Calculated properties

When orthorhombic Cs₂AgAuTiS₄ (C222, No. 21) (at 2 GPa) is calculated with HSE06 hybrid DFT, the theoretical min. direct gap is 2.772 eV.

We ran DFT (PBEsol) on orthorhombic aluminum vanadate (Cmcm, No. 63) and found that its direction-averaged hole mass mh (harmonic mean) is 1.876 m_e, its Voigt–Reuss–Hill shear modulus is 70.25 GPa, its Hill Young's modulus EH is 174.7 GPa, its maximum phonon frequency at Γ (simulation cell) is 973.3 1/cm, its isotropic Poisson ratio (VRH) is 0.243 and its polycrystalline P-wave velocity is 7.545 km s⁻¹.

We ran HSE06 hybrid DFT on orthorhombic TiHf₂NbC₄ (Pmm2, No. 25) and found that its electronic density of states near the Fermi level (within about 0.2 eV) is 0.169 states/eV per atom.

We ran N12 on trigonal In₆NP₂As₃ (P3m1, No. 156) ((0001) biaxial strain, ε = -1%) and found that its cell volume per atom is 24.4 Å^3/atom.

We ran DFT-LDA on Hg4Zn2S3Se3 (P3m1) (remark: without LO-TO splitting) and found that its highest optical phonon frequency at Γ is 327 1/cm.

We ran HSE06 hybrid DFT on orthorhombic Ta₂V₂CN (Imm2, No. 44) and found that its theoretical band gap is 0.00 eV.

We ran r2SCAN meta-GGA on monoclinic Li₂Ba₂ZrS₅ (C2/m, No. 12) and found that its cell volume per atom is 23.5 Å^3/atom.

We ran HSE06 hybrid DFT on Mg3ZnO4 (Pm-3m) (+1% biaxial strain in the (001) plane) and found that its theoretical band gap is 3.95 eV.

We ran optB88-vdW on SrAlGaB2O7 (R3) and found that its cell volume per atom is 14.5 Å^3/atom.

When monoclinic ZrSnTe₄ (P2/m, No. 10) is calculated with DFT-LDA, the cell volume per atom is 29.8 Å^3/atom.

When rhombohedral Ga₇N₂P₄As (R3m, No. 160) is calculated with MACE-MPA-0 (machine-learned potential) (remark: without LO-TO splitting), the highest optical phonon frequency at Γ is 524 1/cm.

We ran HSE06+D3(BJ) on monoclinic InBi₅S₂Se₂Te₅ (Cm, No. 8) and found that its theoretical band gap is 1.00 eV.

We ran r2SCAN meta-GGA on MgLaCuGa2 (I-4m2) and found that its a is 4.324 Å, its c-axis length is 10.92 Å, its theoretical density is 5.955 g/cm^3 and its nearest-neighbor distance averaged over all atoms is 2.707 Å.

When Ag2CdSiS4 (Pmn21) (+3.6% shear strain between [010] and [100]) is calculated with HSE06 hybrid DFT, the theoretical band gap is 2.20 eV. Experimentally, unstrained Ag2CdSiS4 (Pmn21) has a band gap of 2.56 eV (powder, diffuse reflectance).

When cubic MgZrIrCo (F4̄3m, No. 216) ((110) biaxial strain, ε = -1.5%) is calculated with MACE-MPA-0 (machine-learned potential) (remark: without LO-TO splitting), the highest optical phonon frequency at Γ is 320 1/cm.

When orthorhombic CaSnPb₃S₅ (Imm2, No. 44) is calculated with PET-MAD-S 1.6 (machine-learned potential), the cell volume per atom is 25.8 Å^3/atom.

When cubic TaRuBi (F4̄3m, No. 216) is calculated with r2SCAN meta-GGA, the theoretical density is 13.26 g/cm^3, the nearest-neighbor distance averaged over all atoms is 2.713 Å, the a is 6.266 Å and the average distance from the Bi site to its 4 nearest neighbors is 2.713 Å.

When tetragonal Sc₂ZnGeN₄ (I4̄, No. 82) is calculated with DFT (PBEsol), the compression modulus is 159 GPa.

We ran PET-MAD-S 1.6 (machine-learned potential) on orthorhombic ordered Mo₀.₅W₀.₅Ge₂ (Cmmm, No. 65) (remark: without LO-TO splitting) and found that its highest optical phonon frequency at Γ is 255 1/cm.

We ran HSE06 hybrid DFT on hexagonal LaGaAl (P6₃/mmc, No. 194) and found that its elastic modulus C33 is 101.2 GPa, its elastic modulus C44 is 57.53 GPa, its isotropic Poisson ratio (VRH) is 0.174, its polycrystalline P-wave velocity is 5.222 km s⁻¹, its aggregate shear-wave velocity VS is 3.281 km s⁻¹ and its Debye temperature derived from elastic moduli is 369.5 K.

We ran DFT (PBEsol) on rhombohedral VFeO₃ (R3, No. 146) (remark: doubtful) and found that its c-axis length is 13.73 Å.

When tetragonal Ge₂C (I4̄m2, No. 119) is calculated with PET-OMAD-S (machine-learned potential), the cell volume per atom is 15.0 Å^3/atom.

We ran SCAN on α′-Ag₃In and found that its electronic density of states near the Fermi level (within about 0.4 eV) is 0.299 states/eV per atom.

When orthorhombic La₂Al₃Sn (Pmm2, No. 25) is calculated with HSE06 hybrid DFT, the cell volume per atom is 26.0 Å^3/atom.